First-principles data

Zr3Al [Pm-3m] / r²SCAN+D4 / heat of formation: -0.31 eV per atom
hexagonal Ce7Ni3 [P63mc] / HSEsol / heat of formation: -0.23 eV per atom
CaGeO3 perovskite [Pnma] / revPBE+D3 / heat of formation: -2.29 eV per atom; vs observed: CaGeO3 (P-1): formation enthalpy -1280 kJ/mol (298 K, thermochemical tables)
alpha-SnO [P4/nmm] / PBE0 / heat of formation: -1.22 eV per atom; vs observed: formation enthalpy -285.8 kJ/mol (romarchite)
NiAs-type PtSn / RPBE / heat of formation: -0.55 eV per atom; vs observed: formation enthalpy -117.2 kJ/mol (298 K, direct calorimetry)
hexagonal BaV6O11 [P63/mmc] / vdW-DF3-opt2 / heat of formation: -2.65 eV per atom
monoclinic InBr3 [C2/m] / revPBE (remark: it relaxed far from the starting structure) / heat of formation: -0.84 eV per atom; vs observed: formation enthalpy -97.2 kcal/mol (298 K)
cubic HgF2 / HSE / heat of formation: -1.49 eV per atom; vs observed: formation enthalpy -100 kcal/mol, or -1.45 eV/atom (298 K)
rhombohedral Bi2MnTe4 [R-3m] / MS2 / heat of formation: -0.23 eV per atom
orthorhombic SbSBr [Pnma] / HSE06, corrected for spin-orbit coupling / heat of formation: -0.45 eV per atom
orthorhombic Li2GeO3 [Cmc21] / r²SCAN+D3 / heat of formation: -2.17 eV per atom
CeVO4 [I41/amd] / revPBE / heat of formation: -2.87 eV per atom
tetragonal GdC2 / revPBE / heat of formation: -0.17 eV per atom; vs observed: formation enthalpy -25 kcal/mol, or -0.361 eV/atom (298 K)
α-InCl [P213] / MACE-MPA-0 (a learned potential that was trained on PBE), at its own relaxed structure and not DFT's / heat of formation: -0.82 eV per atom; vs observed: formation enthalpy -44.5 kcal/mol (298 K)
hexagonal In2BP3O12 [P63/m] / RPBE / heat of formation: -1.94 eV per atom
monoclinic LiV3O8 [P21/m] / r²SCAN+rVV10 / heat of formation: -2.54 eV per atom
B2 PdAl [Pm-3m] / PBE+D3 / heat of formation: -0.89 eV per atom; vs observed: PdAl (phase not stated): formation enthalpy -39 kcal/mol, or -0.846 eV/atom (298 K)
monoclinic BiCdO2Cl [P21/m] / MS2 / heat of formation: -1.22 eV per atom
Heusler Pd2HfAl / HSEsol / heat of formation: -0.96 eV per atom
Zr5Sn3 [P63/mcm] / GGA-PBEsol / heat of formation: -0.63 eV per atom; vs observed: formation enthalpy -569.6 kJ/mol, or -0.7379 eV/atom (direct synthesis calorimetry)
η-AuSn4 [Ccce] / MACE-MPA-0 (a learned potential that was trained on PBE), at its own relaxed structure and not DFT's / heat of formation: -0.08 eV per atom; vs observed: AuSn4 (Aea2): formation enthalpy -39.5 kJ/mol, or -0.0819 eV per atom (by solution calorimetry)
orthorhombic GeS / PET-OMATPES (a learned potential that was trained on r²SCAN), at its own relaxed structure and not DFT's / heat of formation: -0.24 eV per atom; vs observed: formation enthalpy -69 kJ/mol, or -0.358 eV/atom (orthorhombic)
pseudo-hollandite TlCr5Se8 / optB88-vdW / heat of formation: -0.56 eV per atom
hemimorphite (Zn4Si2O7(OH)2·H2O) / RPBE / heat of formation: -1.61 eV per atom; vs observed: formation enthalpy -2.003 eV/atom (298.15 K, melt solution calorimetry)